Computed values

We ran PBE on the (010) surface plane of W2MoSi6 (space group No. 69) (11.8 Å thick layer) and found that its WF is 4.48 eV. We ran PBE on a (001) thin film of TiGe2 (thickness ≈ 11 Å, Si substituted for the outermost Ti) and found that its WF is 4.65 eV. We ran revPBE on a (001) thin film of ZrC (with a thickness of about 9 Å) and found that its WF is 3.49 eV. We ran LDA on the (001) surface of orthorhombic NiGe (space group Pnma) (11.5 Å film) and found that its WF is 4.51 eV. We ran PBE on the (100) surface of ZrNiSi2 (space group Pmn21) (3.9 Å film) and found that its WF is 4.34 eV. We ran PW91 on the (110) surface plane of TiRuNiGa (space group No. 99) (4.3 Å thick layer) and found that its WF is 4.34 eV. When the (10-10) surface plane of AuCuSn2 (space group No. 164) (14.9 Å thick layer) is calculated with PBE, the WF is 4.21 eV. We ran PBE on the (001) surface plane of rock-salt NbC (space group No. 225) (6.7 Å thick layer) and found that its WF is 3.51 eV. In the lab, NbC (Fm-3m) shows a work function of 3.8 eV. We ran LDA on a two-dimensional (2D) nanosheet of PbSnSe2Te (space group No. 160) (1 monolayer) (remark: doubtful) and found that its WF is 5.58 eV. We ran rev-vdW-DF2 on a two-dimensional (2D) nanosheet of Ni2SSe (space group No. 99) (3L) (remark: doubtful) and found that its WF is 4.76 eV. When a sheet of Ti2STe3 is calculated with PBE, the WF is 4.58 eV. When the (110) surface plane of eta-AuSn4 (space group No. 68) (8.5 Å thick layer) is calculated with vdW-DF, the WF is 4.04 eV. We ran vdW-DF on a two-dimensional (2D) nanosheet of 2H-VS2 (4L) and found that its WF is 5.92 eV. When the (110) surface plane of γ-Ni (18.4 Å thick layer) is calculated with r2SCAN, the WF is 4.29 eV. Measurements on it find a work function of 5.04 eV (fcc, single crystal, (110) face, photoemission). When the (001) surface of rock-salt HfC (space group Fm-3m) (6.9 Å film) is calculated with PBEsol, the WF is 3.94 eV. Experiment gives HfC (Fm-3m) a work function of 4.63 eV. When the (11-20) surface plane of SrMgCuSb2 (space group No. 156) (6.7 Å thick layer) is calculated with PBEsol, the WF is 3.52 eV. When the (001) surface plane of Ti3Sn (space group No. 63) (9.5 Å thick layer) is calculated with PBE, the WF is 4.25 eV. When the (010) surface plane of LiTaO3 (space group No. 63) (11.3 Å thick layer) is calculated with PBEsol, the WF is 5.38 eV. When the (001) surface plane of Ta2NbGe4Si2 (space group No. 21) (6.7 Å thick layer) is calculated with PBE, the WF is 4.26 eV. We ran PBE+D3(BJ) on a two-dimensional (2D) nanosheet of stage-2 LiC12 (2L) and found that its WF is 3.27 eV. We ran PBEsol on the (001) surface plane of C49 TiSi2 (5.3 Å thick layer) and found that its WF is 4.53 eV. Experiment gives TiSi2 (Fddd) a work function of 3.95 eV. When the (11-20) surface of NbTaC (space group P3m1) (6.3 Å film) is calculated with PBE, the WF is 3.49 eV. When a (111) film of Fe3Pt (about 9 Å thick, with Os for the outermost Fe) is calculated with r2SCAN, the WF is 5.57 eV. When the (001) surface plane of rock-salt ScN (9.0 Å thick layer) is calculated with PBEsol, the WF is 3.56 eV.